Computed values

When a (100)-oriented film of TiSi (titanium silicide) (about 10 Å thick, with Al for the outermost Si) is calculated with DFT-PBEsol, the vacuum work function is 3.4 eV.
We ran DFT-PBE on a (10-10) film of Ag (about 7 Å thick, with Au for the outermost Ag) and found that its vacuum work function is 4.6 eV.
We ran DFT-PBEsol on the (112̄0) Ni₂SbAs surface (space group P6̄m2, hexagonal) (11.3 Å film) and found that its vacuum work function is 4.8 eV.
We ran DFT (r2SCAN) on the (100) surface of Ba3LaAs2 (space group Immm) (4.7 Å film) and found that its vacuum work function is 2.4 eV.
We ran DFT (LDA) on a 2D sheet of ReSTe (space group R3m, rhombohedral) (2 layers) (remark: doubtful) and found that its vacuum work function is 4.9 eV.
We ran DFT-PBE on a sheet of TaS2 and found that its vacuum work function is 5.1 eV.
When the (110) B2 LaHg surface (11.1 Å film) is calculated with DFT-PBE, the vacuum work function is 3.0 eV.
We ran DFT-PBE on the (010) surface of PdNiSi2 (space group P21/m) (6.8 Å film) and found that its vacuum work function is 4.6 eV.
When the (110) quaternary Heusler VFeCoAl surface (8.0 Å film) is calculated with AM05, the vacuum work function is 4.5 eV.
When the (100) face of W₂CoB₂ (tungsten cobalt boride) (space group Immm, orthorhombic) (7.9 Å film) is calculated with DFT (LDA), the vacuum work function is 5.0 eV.
When the (101̄0) face of InAlAs₂ (indium aluminum arsenide) (space group P3̄m1, trigonal) (13.3 Å film) is calculated with DFT (r2SCAN), the vacuum work function is 5.2 eV.
When the (100) Ti₂SiGe₃ surface (space group C2, monoclinic) (4.3 Å film) is calculated with DFT (r2SCAN), the vacuum work function is 4.6 eV.
When the (112̄0) SiC surface (space group P3m1, trigonal) (7.7 Å film) is calculated with DFT-PBEsol, the vacuum work function is 4.9 eV. In the lab, SiC (hexagonal, P63mc) shows a work function of 4.4 eV (300 K).
We ran PBE+D3(BJ) on a 2D sheet of NbSe₂ (niobium selenide) (space group P6₃/mmc, hexagonal) (3 layers) and found that its vacuum work function is 5.6 eV. Experimentally, NbSe2 (P63/mmc) has a work function of 5.9 eV.
When the (100) face of LiFeAs (lithium iron arsenide) (space group P4/nmm, tetragonal) (3.8 Å film) is calculated with DFT-PBE, the vacuum work function is 4.2 eV.
We ran DFT (LDA) on a (110) film of PdHg (about 11 Å thick, with Fe for the outermost Hg) and found that its vacuum work function is 4.9 eV.
When a 2D sheet of black As (5 layers) is calculated with DFT (LDA), the vacuum work function is 4.5 eV. When As (R-3m) is measured, the work function is 3.7 eV.
We ran DFT-PBEsol on a 2D sheet of NbS₂ (niobium sulfide) and found that its vacuum work function is 6.1 eV.
When the (11-20) surface of ZrTiN2 (space group P-6m2) (6.1 Å film) is calculated with DFT-PBEsol, the vacuum work function is 3.6 eV.
We ran DFT-PBEsol on the (112̄0) face of TaNbC (tantalum niobium carbide) (space group P3m1, trigonal) (7.8 Å film) and found that its vacuum work function is 3.6 eV.
We ran DFT (r2SCAN) on the (001) face of W-Pt compound WPt (space group Pmma, orthorhombic) (10.0 Å film) and found that its vacuum work function is 5.2 eV.
We ran DFT-PBE on the (110) fcc Ni surface (3.7 Å film) and found that its vacuum work function is 4.1 eV. As measured, it has a work function of 5.04 eV (fcc, single crystal, (110) face, photoemission).
We ran DFT (r2SCAN) on the (001) surface of BaSnGe2 (space group Cmcm) (10.4 Å film) and found that its vacuum work function is 3.6 eV.
When an As_Te center (next to 3 Bi and 3 Sb) in a sheet of GeBiSbTe₄ (6.25% As) is calculated with DFT (LDA) (remark: doubtful), the vacuum work function is 5.4 eV.
We ran DFT-PBE on the (100) surface of SnGe (space group C2/m) (5.4 Å film) and found that its vacuum work function is 4.1 eV.
When the (101̄0) face of TaMoN₂ (tantalum molybdenum nitride) (space group P3̄m1, trigonal) (10.0 Å film) is calculated with vdW-DF, the vacuum work function is 4.1 eV.
We ran DFT (LDA) on the (112̄0) face of FeNiSi₄ (iron nickel silicide) (space group R3̄m, rhombohedral) (7.6 Å film) (remark: doubtful) and found that its vacuum work function is 5.0 eV.
When the (110) face of ZrPtSi (zirconium platinum silicide) (space group F4̄3m, cubic) (6.4 Å film) is calculated with DFT-PBE, the vacuum work function is 3.9 eV.
When a (11-20) film of SbAs (about 10 Å thick) is calculated with DFT-PBE, the vacuum work function is 4.5 eV.
When the (101) face of Co-Sn compound CoSn₂ (space group I4/mcm, tetragonal) (4.1 Å film) is calculated with DFT-PBE, the vacuum work function is 4.4 eV.
When the (101̄0) Hf₃Sb₂S₃ surface (space group P6̄2m, hexagonal) (12.5 Å film) is calculated with DFT (r2SCAN), the vacuum work function is 4.5 eV.
When a 2D sheet of Ti₂Te₂P (space group R3̄m, rhombohedral) (3 layers) is calculated with r2SCAN+D3(BJ), the vacuum work function is 5.0 eV.